[r2SCAN] Nb4ZnSi in P4/mcc, (001) face: vacuum work function = 4.47 eV
[r2SCAN+rVV10] stannite Cu2HgSnSe4: average volume per atom = 24.3 A^3/atom; vs measured: volume = 24.25 Å³/atom (diffraction)
[r2SCAN] Fe2P-type Pt2Ge in P-62m, treated as non-magnetic: crystallographic density Dx = 16.55 g/cc, cohesive energy of the solid = 5.44 eV atom⁻¹, electronic DOS g(EF) = 0.19 per eV per atom
[r2SCAN] LuAgGe in P-62m, (10-11) surface: surface formation energy = 1.37 J/m2
[r2SCAN] LaMgAg in P-62m, (11-20) face: surface formation energy = 0.90 J/m2
[r2SCAN] Mn13Ge2 in P-3m1: ΔEf = -0.05 eV atom⁻¹
[r2SCAN, averaged at 300 K, over all directions] Mg2Ge3O8 in C2/m: average hole effective mass = 4.47 m0
[the study of a defect (r2SCAN+rVV10, against HSE06's band edges)] O1-NiO2, point defect Rh_Ni: mid-gap defect formation energy in the most favourable chemical-potential limit = 1.10 eV
[the study of adsorption in HSE06 (starting from r2SCAN's structures)] Hf6PtAl2 in P-62m, (11-21) face: CO adsorption energy (HSE06) = -3.602 eV
[r2SCAN] ZrTi7N8 in Fm-3m, dilute Sb solute: N-site substitutional solution enthalpy of Sb = 6.53 eV, enthalpy of solution of Sb substituting for N at the solubility limit = 7.18 eV, relaxation volume of Sb on the N site = 21.6 Å^3
[r2SCAN+rVV10] Co2AsTe2 in P63/mmc, (0001) surface, no spin: surface formation energy = 0.23 J/m2
[the study of doping limits (r2SCAN, against HSE06's band edges)] BaTiTeO6 in P-31c: E_pin(p-type) − E_VBM = 2.11 eV
[PBEsol] Ca2Ag2Hg in C2/m: crystallographic density Dx = 6.97 g/cc, E_hull (compound itself excluded from the hull) = 12 meV atom⁻¹, electronic DOS g(EF) = 0.47 per eV per atom
[r2SCAN] SrAu3Zn2 in Cmcm: shear modulus of elasticity = 21 GPa, Young's modulus = 58 GPa
[HSE06] SrInGeH in P3m1: calculated smallest direct band-gap energy Eg,dir = 1.22 eV
[r2SCAN+rVV10] AgIn2I3 in Pnma, (013) face: surface formation energy = 0.23 J/m2